First-principles data

## Ca₂CrSbO₆ (C2/m, monoclinic)
MACE-MPA-0+D3(BJ) (machine-learned potential) results
mean atomic volume: 11.8 Å^3/atom

## CGa4Br6O (R3m), at 1 GPa
PET-MAD-S 1.6+D3(BJ) (machine-learned potential) results
mean atomic volume: 27.4 Å^3/atom

## TiIr₂ (I4₁/amd, tetragonal)
PBEsol results
mean atomic volume: 14.3 Å^3/atom

## NbMo₂CrN₂ (P4mm, tetragonal), +1% biaxial strain in the (001) plane
SevenNet-0 (machine-learned potential) results
mean atomic volume: 12.2 Å^3/atom

## ZrCu₂Si (P6₃/mmc, hexagonal)
r2SCAN results
mean atomic volume: 14.6 Å^3/atom

## Sc₆SnTe₄S (C2/m, monoclinic)
r2SCAN+rVV10 results
mean atomic volume: 23.9 Å^3/atom

## NaGaCl₃Br (Cc, monoclinic)
PBEsol results
mean atomic volume: 29.6 Å^3/atom

## TlNiAlF₆ (P312, trigonal), +3.6% biaxial strain in the (0001) plane
r2SCAN results
mean atomic volume: 15.7 Å^3/atom

## H-phase Ti₂AlC, +3% biaxial strain in the (10-10) plane
PBEsol results
mean atomic volume: 14.3 Å^3/atom

## LuAlSi₂ (P3̄m1, trigonal)
r2SCAN results
mean atomic volume: 18.7 Å^3/atom

## RbGaHf₂O₆ (P4/mmm, tetragonal), at 5 GPa
PBEsol results
mean atomic volume: 13.9 Å^3/atom

## Ta2Co3Al3 (P4mm)
GAM results
mean atomic volume: 13.7 Å^3/atom

## BaBF₅ (Pmn2₁, orthorhombic), +1% biaxial strain in the (001) plane
r2SCAN results
mean atomic volume: 13.6 Å^3/atom

## KLaHfTiO₆ (F4̄3m, cubic)
PBEsol results
mean atomic volume: 12.7 Å^3/atom

## NbMoSi3C5 (R3m)
r2SCAN results
mean atomic volume: 11.6 Å^3/atom

## germanium-III, -0.5% biaxial strain in the (001) plane
PBEsol results
mean atomic volume: 20.3 Å^3/atom
observed: unstrained Ge (P43212): volume = 20.45 Å³/atom (diffraction)

## TaRu₅Si₄ (P4/mmm, tetragonal)
MACE-MPA-0 (machine-learned potential) results
mean atomic volume: 13.3 Å^3/atom

## Ga₆IrTeSe (P6̄, hexagonal)
PBEsol results
mean atomic volume: 19.6 Å^3/atom

## Hf₂Ni₆B (Fm3̄m, cubic)
vdW-DF2 results
mean atomic volume: 13.2 Å^3/atom

## Pb₅Ge₃O₈ (I4mm, tetragonal)
SevenNet-l3i5 (machine-learned potential) results
mean atomic volume: 19.4 Å^3/atom

## C₂₀H₁₀N₄O₂ (P1̄, triclinic), at 1 GPa
r2SCAN+D3(BJ) results
mean atomic volume: 9.3 Å^3/atom
observed: C20H10N4O2 (P-1) at ambient pressure: volume = 10.30 Å³/atom (296 K, diffraction)

## CoIn3 (P42/mnm), +1.5% uniaxial strain along [110]
PBEsol results
mean atomic volume: 20.2 Å^3/atom
observed: unstrained CoIn3 (P42/mnm): volume = 20.68 Å³/atom (diffraction)

## MgCd₅ZnTe₇ (R3m, rhombohedral), +2% uniaxial strain along [11-20]
r2SCAN results
mean atomic volume: 34.3 Å^3/atom

## Hf₂N₂Se (P6₃/mmc, hexagonal)
SCAN results
mean atomic volume: 14.6 Å^3/atom